monoclinic NbTa₂W₅ (space group Pm) by HSE03 -> atomic volume 16.5 Å^3/atom
Ba2ScTaO6 (space group P4/mmm), -1.5% uniaxial strain along [001] by r²SCAN -> atomic volume 13.9 Å^3/atom
orthorhombic Cr₂IrO₈Sb (space group Cmmm), +1.5% axial strain in the [001] direction by GGA-PBEsol -> atomic volume 10.4 Å^3/atom
tetragonal FrRb₂TaTe₄ (space group P4̄2m), P222-ordered, unlike-pair fraction 67% by r²SCAN -> atomic volume 46.6 Å^3/atom
triclinic C₃H₆N₁₀Te₃ (space group P1), 2 GPa by rVV10 -> atomic volume 11.8 Å^3/atom
Sn4Zr4CN (space group C2/m) by PET-OMat-S (machine-learned potential) -> atomic volume 19.7 Å^3/atom
trigonal SiSnTe₃ (space group P3̄1m), ε_biax = +1.5% in the (0001) plane by rev-vdW-DF2 -> atomic volume 31.7 Å^3/atom
orthorhombic CdCl₈Cu₄Hg (space group Amm2) by PET-OMat-S (machine-learned potential) -> atomic volume 24.8 Å^3/atom
Au2ScInS4 (space group P2221) by GGA-PBEsol (remark: doubtful: it relaxed to a cell whose proportions differ from the given one's by over 8%) -> atomic volume 22.8 Å^3/atom
monoclinic C₂H₂Cl₄ (space group P2₁/c) by r²SCAN+rVV10 -> atomic volume 16.9 Å^3/atom; vs measured: volume = 18.25 Å³/atom (150 K, diffraction)
TiMnIrRu (space group P42/mmc) by r²SCAN+rVV10 -> atomic volume 14.0 Å^3/atom
monoclinic SeTe₄Zn₅ (space group Cm), +1% axial strain in the [001] direction by GGA-PBEsol -> atomic volume 26.9 Å^3/atom
orthorhombic AuBi₄Pd₅ (space group Immm), 6 GPa by r²SCAN -> atomic volume 20.2 Å^3/atom
orthorhombic F₅FrMnTl (space group Pmmm) by r²SCAN -> atomic volume 20.7 Å^3/atom
monoclinic As₃PRu₂ (space group Pm), ε_biax = -2.4% in the (001) plane by GGA-PBEsol -> atomic volume 15.4 Å^3/atom
Fe2NiPb (space group P4/mmm) by PET-OMat-S (machine-learned potential) -> atomic volume 14.5 Å^3/atom
LaCoGe3 (space group I4mm), +1% biaxial strain in the (001) plane by PET-OMat-S (machine-learned potential) -> atomic volume 19.2 Å^3/atom; vs measured: unstrained LaCoGe3 (I4mm): volume = 18.67 Å³/atom (diffraction)
monoclinic Ba₃P₄Tl₂ (space group C2/c) by GGA-PBEsol -> atomic volume 29.8 Å^3/atom
HfTaW2Si4 (space group Pmmm) by r²SCAN+SOC -> atomic volume 15.3 Å^3/atom
orthorhombic CuPdRhZr (space group Pmmm) by LDA -> atomic volume 14.4 Å^3/atom
rhombohedral C₅Ta₂TiV₂ (space group R3m) by rMS-RPBEl -> atomic volume 10.1 Å^3/atom
triclinic As₈GeMg₄Sn₃ (space group P1), -1% axial strain in the [001] direction by r²SCAN -> atomic volume 26.8 Å^3/atom
monoclinic Au₅Cr (space group C2/m) by optB88-vdW -> atomic volume 17.6 Å^3/atom
rhombohedral CCl₆In₄O (space group R3m) by rVV10 -> atomic volume 30.2 Å^3/atom